First-principles data

| Crystal | Space group | System | experimental value | Method | Remark | Result |
|---|---|---|---|---|---|---|
| In2S3(0001) surface | R-3c | 8.9 Å thick layer | - | DFT-LDA | - | ionization potential 7.0 eV |
| PtPdSi2(010) surface | Pmc21 | 18.0 Å thick layer | - | r2SCAN meta-GGA | - | density of states within about 0.2 eV of the Fermi level 0.403 states/eV per atom |
| 2H-WS2 | P63/mmc | chromium replacing tungsten (CrW), 1 out of 8 | undoped WS2 (2H, P63/mmc): band gap = 1.35 eV (bulk) | rVV10 | doubtful | calculated widest gap near the Fermi level 0.598 eV; calculated gap between filled and empty levels 0.598 eV |
| ε-FeSi | P213 | - | smallest direct gap = 0.08 eV (single crystal, 4.2 K, infrared reflectivity and THz spectroscopy) | HSEsol | - | calculated smallest direct gap 1.458 eV |
| ordered Sr0.375Ca0.625 | I4/mmm | - | - | DFT (PBEsol) | - | calculated band gap 0.0 eV |
| In2Sn(010) surface | C2/m | 8.4 Å thick layer | - | DFT (PBE) | doubtful: it includes the strain energy of another functional's geometry | surface energy 0.4 J/m² |
| TiMoN(110) surface | I41md | 5.9 Å thick layer | - | DFT (PBEsol) | - | density of states within about 0.2 eV of the Fermi level 0.955 states/eV per atom |
| As2Se3 | - | two-dimensional crystal | - | HSEsol | - | calculated band gap 2.6 eV |
| CoCu2Al | P4mm | platinum replacing copper (PtCu) (next to 2 Al, 4 Co and 8 Cu), 1 out of 16 | - | DFT (PBEsol) | - | substitution energy -0.5 eV |
| SnSi5 | P2/m | antimony replacing tin (SbSn), 1 out of 4 | - | DFT (PBE) | - | lattice constant a 5.627 Å; lattice constant b 4.007 Å; lattice constant c 11.97 Å; mean distance from the doped site to its 4 nearest neighbours 2.657 Å; change in volume per atom -0.467 % |
| ordered Mg0.5Zn0.5O | P3m1 | neutral magnesium vacancy (VMg) (site 1 of 3), calculated in a cell of 36 atoms | - | DFT (PBEsol) | doubtful: the moment doesn't fit the electron count, so bands are partly filled on this k-mesh | net spin moment of the cell 1.745 μB; largest spin moment on one atom 0.370 μB |
| stishovite (SiO2) | P42/mnm | (001) surface, 6.7 Å thick layer | SiO2 (amorphous): ionisation energy = 9.4 eV | PBE+D3(BJ) | - | ionization potential 6.8 eV |
| ordered Hg0.5Zn0.5Te | R3m | gallium replacing zinc (GaZn), 1 out of 7 | - | DFT (PBEsol) | - | substitution energy 0.8 eV |
| ordered Mg0.75Zn0.25O | Pm-3m | neutral zinc vacancy (VZn), calculated in a cell of 32 atoms | - | DFT (PBE) | - | mean outward shift of the defect site's first shell of neighbours 0.136 Å; largest shift of a host atom 0.136 Å |
| TeSe3 | Im-3m | - | - | PBE+D3 | doubtful | energy of mixing from Te and Se in the Pm-3m structure -7.432 meV/atom |
| rock-salt YBi | Fm-3m | (001) surface, 6.3 Å film | - | DFT (PBEsol) | doubtful: it includes the strain energy of another functional's geometry | surface energy 0.6 J/m² |
| CoCuAl2 | Pmn21 | (100) surface, 8.3 Å film | - | DFT (PBEsol) | - | mean distance to the nearest neighbour 2.413 Å; distance between the film's outermost nuclei 6.797 Å; shortest distance between two atoms 2.341 Å |
| Au(111) surface | Fm-3m | 4.7 Å thick layer | Au (Fm-3m): mean surface energy = 1.35 J/m² | SevenNet-l3i5 (machine-learned potential) | - | surface energy 0.8 J/m² |
| MoRuN2(100) surface | Pnnm | 7.4 Å thick layer | - | DFT (PBE) | - | mean distance to the nearest neighbour 2.005 Å; distance between the film's outermost nuclei 6.391 Å; shortest distance between two atoms 1.957 Å |
| ordered Sn0.5Si0.5O2(010) surface | P21/c | 4.6 Å thick layer | - | HSE06@PBE | - | calculated band gap 3.7 eV |
| Suzuki phase Na6MnCl8 | - | magnesium replacing sodium (MgNa), 8.33% Mg-doped | - | DFT (PBE) | - | lattice constant a 11.25 Å; mean distance from the doped site to its 6 nearest neighbours 2.579 Å; change in volume per atom -1.960 % |
| Ga2AlAsSb2(010) surface | Imm2 | 4.3 Å thick layer | - | HSE06 hybrid DFT | - | ionization potential 5.4 eV |
| AgCuAl3 | P3m1 | - | - | PET-MAD-S 1.6 (machine-learned potential) | - | shear modulus (Hill average) 34.50 GPa; Young's modulus (Hill average) 92.60 GPa; elastic constant C11 168.0 GPa; elastic constant C12 77.06 GPa; elastic constant C13 60.14 GPa; elastic constant C33 152.1 GPa |
| YTiAl2O6 | R3 | - | - | r2SCAN meta-GGA | - | largest spin moment on one atom 0.810 μB |